First-principles data

With DFT-PBEsol, we obtain for NaMnSb in P4/nmm, No. 129 (uniaxial [110] strain of +2%, laterally clamped) a largest atomic spin magnetic moment of 3.635 Bohr magnetons, an E_strain of 1.805 meV atom⁻¹ and a uniaxial stress σ (positive in tension) of 1.188 GPa. In the lab, unstrained NaMnSb (PbFCl type, P4/nmm) shows an ordered moment of 4.08 μB (for Mn, extrapolated to 0 K). Calculations on CuIn3 in Pm-3m, No. 221 with DFT-PBEsol yield a ρ of 8.065 g/cm³, an average nearest-neighbor distance of 3.097 angstrom, a cell parameter a of 4.380 angstrom and a shortest interatomic distance involving Cu of 3.097 angstrom. Calculations on Pb3ZrTi2O9 in Cmmm, No. 65 (at p = 8 GPa) with DFT (r2SCAN) yield an average volume per atom of 12.4 A^3/atom. With DFT-PBEsol, we obtain for B20 FeSi (remark: doubtful: the gap is so narrow that the bands may be crossed or inverted) a theoretical E_gap of 0.13 eV. In the lab, FeSi (P213) shows a band gap of 0.06 eV (cubic, single crystal, electrical resistivity). With HSE06@PBE, we obtain for ZrSe2 in P42/nmc a theoretical Eg^dir of 1.507 eV. In the lab, ZrSe2 (P-3m1) shows a smallest direct gap of 1.61 eV. With DFT-PBEsol, we obtain for wurtzite ZnS a ρ of 4.198 g/cm³, an average nearest-neighbor distance of 2.321 angstrom, a cell parameter a of 3.785 angstrom, a lattice constant c of 6.212 angstrom and an average nearest-neighbor distance at the 4-coordinate S site of 2.322 angstrom. Experiment gives it a density of 4.09 g/cm³ (wurtzite 2H, X-ray density) and a = 3.81, c = 6.23 Å (wurtzite). Calculations on Hg2GaAlO4 in P-3m1, No. 164 with DFT-PBE (remark: doubtful) yield an average DOS within approximately ±0.2 eV of the Fermi level of 0.454 states/eV per atom. With DFT-PBEsol, we obtain for Na6CdI8 in Fm-3m, No. 225 (remark: without LO-TO splitting) a top zone-centre optical mode of 176 cm^-1. With DFT (LDA), we obtain for ZrSiS in P4/nmm, No. 129 (remark: doubtful) a stiffness matrix element C44 of 88.85 GPa, a Hill-averaged Poisson ratio of 0.223, a longitudinal wave speed cL in a polycrystal of 7.418 km s⁻¹, an isotropic aggregate VS of 4.429 km s⁻¹ and a θD from elastic constants of 576.5 K. With PET-OMat-S (machine-learned potential), we obtain for Cd2PCl in P3m1, No. 156 a lowest zone-centre optic mode frequency (negative when imaginary) of 38.02 cm^-1. Calculations on TiAl2 in Cmmm, No. 65 (uniaxially strained by -1.2% along [100]) with r2SCAN+rVV10 yield an average DOS within approximately ±0.2 eV of the Fermi level of 0.394 states/eV per atom. With DFT-PBEsol, we obtain for ordered Sn0.4Si0.6C in R3m, No. 160 (+1% (10-10) biaxial strain) a lattice constant c of 40.79 angstrom, a ρ of 4.994 g/cm³, an average nearest-neighbor distance of 1.937 angstrom, a shortest Si–X distance (X in the first shell) of 1.859 angstrom, a distance from silicon to the furthest atom in its first coordination sphere of 1.997 angstrom and a relative change in the (10-10) interplanar spacing of -0.451 %.